At the HSE level, Sc3GaInN5 (Imm2, #44) shows a calculated direct band gap of 2.244 eV.

At the HSE level, Ga4As2BiP (I-4, #82) (+0.8% biaxial strain in the (110) plane) shows a calculated direct band gap of 0.561 eV.

At the HSE level, LiTiRuBi (F-43m) shows a calculated direct band gap of 1.629 eV.

At the DD-RSH-CAM level, HgBeS2 (Cm, #8) shows a calculated direct band gap of 2.479 eV.

According to HSE06+D3(BJ), Na2PtI6 (R-3, #148) has a calculated direct band gap of 2.028 eV, an orientationally averaged effective hole mass (harmonic average) of 0.510 m₀, a Hill shear modulus of 9.67 GPa, a Young's modulus (Voigt–Reuss–Hill average) of 24.78 GPa, an elastic modulus C11 of 34.49 GPa and an elastic modulus C12 of 13.60 GPa.

At the HSE level, KLaO2 (R-3m, #166) shows a calculated direct band gap of 5.267 eV.

As measured, SrHfO3 (Pnma) has a band gap of 6.1 eV (film, spectroscopic ellipsometry). According to HSE, SrHfO3 (strontium hafnium oxide) (R-3c, #167) (on the lattice of SrTiO3) has a calculated direct band gap of 6.154 eV.

According to GLLB-SC, Au2InAlS2Se2 (C2, #5) has a calculated direct band gap of 2.878 eV.